Computed values

Task: estimate the r2SCAN meta-GGA result for CaAg2Au3 (P6/mmm).
Answer: net magnetization 0.0 μB/atom

Q: What does HSE06 hybrid DFT give for LiHgB3O6 (P21/c) (remark: without LO-TO splitting)?
A: The top zone-centre optical mode is 1580 1/cm.

Q: What does r2SCAN+rVV10 give for NbW2Te3 (P21/m)?
A: The net transport spin polarization along the majority-spin direction is 0.0 %, the RMS Fermi velocity vF,rms is 2.76 10⁵ m/s, the lowest intraband plasma frequency over all polarization directions is 1.20 eV, the ρλ product is 48.4 10⁻¹⁶ Ω m², the (ρλ)_min (best transport axis) is 24.6 10⁻¹⁶ Ω m² and the resistivity–mean free path product along the least favorable axis is 98.9 10⁻¹⁶ Ω m².

Q: What does r2SCAN+rVV10 give for LiClO2 (C2/m)?
A: The mass density is 2.10 g/cm^3, the signed distance to the hull of all other phases (positive above) is 286 meV atom⁻¹ and the cohesive energy Ec is 2.97 eV atom⁻¹.

Task: estimate the a learned potential, Reuss's bound at 300 K, on a structure that the potential relaxed and DFT didn't result for Zr5BeBi3 (P63/mcm).
Answer: MLIP-predicted bulk modulus (Reuss average) at 300 K 111.2 GPa

Task: estimate the r2SCAN+rVV10 result for TiO(SeO4) (Cc).
Answer: net magnetization 0.0 μB/atom

Task: estimate the r2SCAN meta-GGA result for LaGaSe2 (R-3m).
Answer: ΔEf -1.4 eV atom⁻¹

Task: estimate the HSE06 hybrid DFT result for Tl5BiO4 (P2/m).
Answer: calculated E_gap 0.3 eV

Task: estimate the vdW-DF3-opt2 result for ZrIBr (Pnma).
Answer: net magnetization 0.0 μB/atom

Task: estimate the an optimally tuned hybrid (PBE-based, with a spin-orbit correction) result for LuAsO4 (I41/a).
Answer: calculated Eg^dir − Eg (optimally tuned hybrid) 0.00 eV

Q: What does r2SCAN meta-GGA give for CsCd4As2I3 (P-4m2)?
A: The calculated minimum vertical gap between the valence and conduction bands is 1.39 eV and the calculated band gap in the presence of spin-orbit coupling is 1.26 eV.

Task: estimate the r2SCAN meta-GGA result for SmAuS2 (R-3m) (remark: 4f moments left out).
Answer: net magnetization 0.0 μB/atom

Task: estimate the r2SCAN meta-GGA result for TiMoH3 (P4/nmm).
Answer: mass density 6.11 g/cm^3, cohesive energy Ec 3.78 eV atom⁻¹ and density of states at the Fermi level 0.366 per eV per atom

Task: estimate the r2SCAN+rVV10 result for Mg2Pt3CuBi3 (P3m1).
Answer: ΔEf -0.4 eV atom⁻¹

Q: What does r2SCAN meta-GGA give for RhZn (Pm-3m)?
A: The calculated E_gap is 0.0 eV.

Q: What does HSE06 hybrid DFT give for LiAl(CN2)2 (C2/m)?
A: The calculated E_gap is 4.7 eV.

Q: What does r2SCAN meta-GGA give for ScHf3C4 (Pm-3m)?
A: The ΔEf is -0.9 eV atom⁻¹.

Task: estimate the r2SCAN meta-GGA result for YbMgS2 (R-3m).
Answer: mass density 5.47 g/cm^3, signed distance to the hull of all other phases (positive above) 56 meV atom⁻¹ and cohesive energy Ec 4.42 eV atom⁻¹

Q: What does r2SCAN meta-GGA give for TlSb(PO4)2 (P-3)?
A: The atomic volume is 15 Å³ per atom.

Q: What does HSE06+D3 give for GaTe4(NH2) (P1)?
A: The net magnetization is 0.0 μB/atom.

Task: estimate the r2SCAN meta-GGA result for BaNi2Ge (R-3m).
Answer: mass density 6.64 g/cm^3, signed distance to the hull of all other phases (positive above) 36 meV atom⁻¹, cohesive energy Ec 4.18 eV atom⁻¹ and density of states at the Fermi level 0.71 per eV per atom

Task: estimate the r2SCAN meta-GGA result for Hf2TaAuB4 (P-6m2).
Answer: net magnetization 0.0 μB/atom

Task: estimate the a learned potential, on a structure that the potential relaxed and DFT didn't result for YCuCl (P-3m1).
Answer: mean atomic volume of the structure optimised with a machine-learned potential and not with DFT 22.76 Å³ per atom, formation energy from a machine-learning potential on its own relaxed structure without DFT relaxation -1.229 eV atom⁻¹ and machine-learned force field energy above the hull of competing phases (MLFF-optimised geometry, not optimised by DFT) 85 meV atom⁻¹

Q: What does r2SCAN+rVV10 give for rock-salt LaSb (Fm-3m)?
A: The atomic volume is 35 Å³ per atom.
In experiments on it, the volume is 34.35 Å³/atom (diffraction).